{"formula": "molysite (iron(III) chloride)", "sg": "R-3", "xc": "DFT-LDA", "remark": "not the ground state", "net magnetic moment [μB/atom]": 1.21}
{"formula": "cubic rubidium tetrahydroborate(001) surface", "sg": "F-43m", "case": "13.9 Å film", "xc": "DFT (PBE)", "distance between the film's outermost nuclei [Å]": 11.98, "shortest distance between two atoms [Å]": 1.231}
{"formula": "InGaP2", "sg": "P3m1", "case": "(11-20) surface, 4.0 Å film", "xc": "DFT (PBEsol)", "electron affinity [eV]": 3.71}
{"formula": "2H-gallium antimonide(11-20) surface", "case": "4.3 Å film", "xc": "PBE+D3(BJ)", "remark": "doubtful: it includes the strain energy of another functional's geometry", "surface energy [J/m2]": 0.57}
{"formula": "HfSnTe3S", "sg": "Pm", "case": "2D slab, 1 layer", "xc": "PBE+D3(BJ)", "remark": "doubtful", "density of states within about 0.2 eV of the Fermi level [states/eV per atom]": 0.248}
{"formula": "full-Heusler VCo2Sn(110) surface", "case": "4.3 Å film", "xc": "DFT (PBE)", "remark": "doubtful", "mean distance to the nearest neighbour [Å]": 2.356, "shortest distance between two atoms [Å]": 2.244}
{"formula": "TiW2(100) surface", "sg": "C2/m", "case": "11.8 Å film", "xc": "r2SCAN meta-GGA", "work function [eV]": 3.75}
{"formula": "RuC2(100) surface", "sg": "Pmmn", "case": "6.4 Å film", "xc": "r2SCAN+rVV10", "work function [eV]": 4.79}
{"formula": "pyrite iron diselenide", "xc": "PET-OMat-S (machine-learned potential)", "formation energy [eV/atom]": -0.33, "experimental value": "FeSe2 (Pnnm): formation enthalpy = -108.7 kJ/mol (powder, 298.15 K, assessed thermochemical data)"}
{"formula": "Si2N2O", "sg": "Cmc21", "xc": "MACE-MPA-0 (machine-learned potential)", "formation energy [eV/atom]": -1.74, "experimental value": "formation enthalpy = -888 kJ/mol (powder, 298.15 K, Knudsen-cell mass spectrometry)"}
{"formula": "bismuth selenochloride(010) surface", "sg": "Pnma", "case": "8.3 Å film", "xc": "MACE-MPA-0 (machine-learned potential)", "surface energy [J/m2]": 0.28}
{"formula": "aluminium oxide", "sg": "R3m", "xc": "r2SCAN meta-GGA", "calculated widest gap near the Fermi level [eV]": 5.085, "calculated gap between filled and empty levels [eV]": 5.085, "experimental value": "Al2O3 (phase not stated): band gap = 8.7 eV"}
{"formula": "gadolinium mononitride(001) surface", "sg": "Fm-3m", "case": "12.2 Å film", "xc": "DFT-LDA", "largest spin moment on one atom [μB]": 6.810}
{"formula": "In2AlSb3", "sg": "I-4m2", "xc": "DFT-LDA", "calculated band gap [eV]": 0.00}
{"formula": "B2 BeCo(110) surface", "case": "14.5 Å film", "xc": "DFT (PBEsol)", "mean distance to the nearest neighbour [Å]": 2.207, "distance between the film's outermost nuclei [Å]": 12.73, "shortest distance between two atoms [Å]": 2.192}
{"formula": "Ga2AsSb(11-20) surface", "sg": "P3m1", "case": "8.4 Å film", "xc": "DFT (PBE)", "calculated band gap [eV]": 1.08, "experimental value": "bulk GaAs0.5Sb0.5 (alloy, F-43m): band gap = 0.81 eV"}
{"formula": "HgZnO2(11-20) surface", "sg": "P3m1", "case": "3.4 Å film", "xc": "r2SCAN+D4", "remark": "doubtful", "surface energy [J/m2]": 0.47}
{"formula": "PtNiTe2", "sg": "R3m", "xc": "DFT-LDA", "bulk modulus [GPa]": 75}
{"formula": "GaAl5", "sg": "C2/m", "xc": "PET-OMAD-S (machine-learned potential)", "volume [Å³/atom]": 16.3}
{"formula": "BaGa4Sn", "sg": "P3m1", "xc": "DFT (PBEsol)", "lattice constant a [Å]": 4.760, "lattice constant c [Å]": 7.170, "density [g/cm³]": 6.313, "mean distance to the nearest neighbour [Å]": 2.885, "shortest distance between two atoms [Å]": 2.680}
{"formula": "ferrous sulfide", "sg": "P4/nmm", "case": "2D slab, 3 layers", "xc": "DFT-LDA", "remark": "doubtful", "density of states within about 0.2 eV of the Fermi level [states/eV per atom]": 0.530}
{"formula": "VReSi4", "sg": "C2/m", "case": "(100) surface, 11.5 Å film", "xc": "DFT (PBEsol)", "work function [eV]": 4.49}
{"formula": "copper", "case": "(0001) thin film, about 10 Å thick, with Co for the outermost Cu", "xc": "DFT (PBEsol)", "mean distance to the nearest neighbour [Å]": 2.507, "height between the outermost atoms [Å]": 8.232, "distance from a replaced site to the nearest atom of the rest of the film [Å]": 2.502}
{"formula": "AlCu(110) surface", "sg": "P4/mmm", "case": "4.0 Å film", "xc": "DFT-LDA", "work function [eV]": 4.49}